First-principles data

## cubic perovskite BZO
PBE0 results
computed band gap: 5.47 eV
measured: band gap 5.0 eV (perovskite, powder, optical spectroscopy)

## CeRhAs (Pnma)
PBE+D3 results
elastic stiffness constant C33: 224 GPa
elastic stiffness constant C44: 53.8 GPa
elastic stiffness constant C66: 47.9 GPa

## GdSi (Pnma)
PET-OMat (a learned potential that was trained on PBE), at its own relaxed structure and not DFT's results
atomic volume: 22.4 Å³/atom
measured: volume 22.12 Å³/atom (diffraction)

## ThOTe (thorium oxytelluride) (P4/nmm, No. 129)
r²SCAN+rVV10 results
energy required to separate the solid into free neutral atoms: 6.84 eV/atom